DFT results

Within r2SCANh, LaIn3 (Pm-3m) is found to have a V/N of 27 Å^3/atom.
In the lab, Cu3NbSe4 (P-43m) shows a = 5.655 Å (powder XRD). Within vdW-DF2, sulvanite Cu3NbSe4 (P-43m) is found to have a unit cell dimension a of 5.893 Å.
As measured, Tl4PbTe3 (I4/mcm) has a band gap of 0.19 eV (tetragonal, single crystal, ellipsometry / UV-vis diffuse reflectance). Tl4PbTe3 (I4/mcm) (cell and ions relaxed in r2SCAN+rVV10) was studied in r2SCAN0, where its computed smallest valence-to-conduction band separation at the same k-point equals 1.16 eV.
wulfenite (PbMoO4) (I41/a) (on the r2SCAN structure) was studied in r2SCANh, where its computed band gap E_g equals 3.7 eV.